Simulation summary

Pb3La [Pm-3m, #221]; DFT-LDA; bulk elastic modulus: 60 GPa
Hg4SeSTe2 [P4/mmm]; HSE; computed E_gap: 0.00 eV
Bi4As [I4/mmm]; r2SCAN+D3(BJ) (remark: doubtful); electronic DOS in a window of about ±0.2 eV centered on the Fermi energy: 0.611 states/eV per atom
InScAl2N4 [I-4m2, #119]; r²SCAN; ΔHf: -1.12 eV/atom
Ni2PCl [P3m1, #156], same cell size and shape as Mn2PCl; GGA-PBEsol; electronic DOS in a window of about ±0.2 eV centered on the Fermi energy: 1.058 states/eV per atom; average vF: 1.249 10⁵ m/s; DOS spin polarization near EF: -58.54 %; largest local magnetic moment (spin contribution): 0.700 μB
Cd2MgSSe2 [P-3m1, #164], same cell size and shape as MgPb2SSe2; r²SCAN (remark: without LO-TO splitting); maximum zone-center phonon frequency (no LO-TO splitting): 232 cm⁻¹
Ge3Si3N8 [Imm2, #44], ε_biax = -2% in the (001) plane; HSE06@PBE; computed E_gap: 3.26 eV
Al6Se5S [Cm, #8]; MACE-MPA-0+D3(BJ) (machine-learned potential) (remark: without LO-TO splitting); maximum zone-center phonon frequency (no LO-TO splitting): 435 cm⁻¹
RhGe [Pm-3m], +6.75% shear strain between [110] and [001]; PW91; electronic DOS in a window of about ±0.2 eV centered on the Fermi energy: 1.196 states/eV per atom; average vF: 3.345 10⁵ m/s; strain energy: 7.447 meV/atom; shear stress τ: 2.559 GPa
NbSrAsS6 [P312, #149]; DFT-LDA; volume: 22.8 Å^3/atom
AlGaHfMoO8 [Cm], +1.2% biaxial strain in the (010) plane; vdW-DF-C09; strain energy: 3.542 meV/atom; mean biaxial stress (tension positive): 3.699 GPa
Bi4Pt3La3 [I-43d, #220]; r²SCAN; unit cell dimension a: 10.23 Å; volumetric mass density: 11.41 g/cm³; mean nearest-neighbour distance: 2.942 Å
VNb [Cmmm, #65], ε_biax = -2.4% in the (010) plane; MACE-MPA-0 (machine-learned potential) (remark: without LO-TO splitting); maximum zone-center phonon frequency (no LO-TO splitting): 212 cm⁻¹
Ti3HfSi4 [Pm, #6]; r²SCAN; electronic DOS in a window of about ±0.4 eV centered on the Fermi energy: 0.350 states/eV per atom
Cs2Zn3ZrF12 [R-3m]; HSE; computed E_gap: 6.00 eV
HfZrV2Si4 [Pmmm]; GGA-PBEsol; ΔHf: -0.41 eV/atom
Zn2MgSSe2 [P3m1, #156]; r²SCAN; volumetric mass density: 4.197 g/cm³; mean nearest-neighbour distance: 2.414 Å; unit cell dimension a: 4.009 Å; unit cell dimension c: 9.811 Å; mean Mg-site bond distance (CN = 4): 2.478 Å
NaOH [Pbcm, #57], ε_biax = -0.75% in the (010) plane; GGA-PBEsol; volume: 9.5 Å^3/atom [measured: unstrained NaOH (P21/m): volume 10.98 Å³/atom (diffraction)]
SnMgO3 [R3m, #160], ε_biax = -1% in the (0001) plane; optB88-vdW; computed E_gap: 0.00 eV [measured: SnMgO3 (phase not stated): optical gap 3.38 eV (film, direct allowed, spray-deposited from 1:1 Mg:Sn solution, annealed at 500 C, Tauc plot)]
Nb2PbMn2O9 [Cmc21, #36]; PBE+U; volume: 13.6 Å^3/atom
AlCu3Ag4 [Pmm2, #25]; DFT-LDA; electronic DOS in a window of about ±0.2 eV centered on the Fermi energy: 0.285 states/eV per atom
HfO2 [P42/nmc], -2% biaxial strain in the (001) plane; GGA-PBE; unit cell dimension a: 3.517 Å; unit cell dimension c: 5.278 Å; volumetric mass density: 10.71 g/cm³; mean nearest-neighbour distance: 2.043 Å; minimum first-shell coordination distance d_min of O: 2.043 Å; largest O–ligand distance in the first coordination shell: 2.043 Å [measured: unstrained HfO2 (phase not stated): density 10.2 g/cm³]
B2 AlCo [Pm-3m, #221]; GGA-PBE; electronic DOS in a window of about ±0.2 eV centered on the Fermi energy: 0.447 states/eV per atom; average vF: 3.164 10⁵ m/s
Li2MnO2 [P-3m1], +1% uniaxial strain along [0001]; SCAN; largest local magnetic moment (spin contribution): 4.513 μB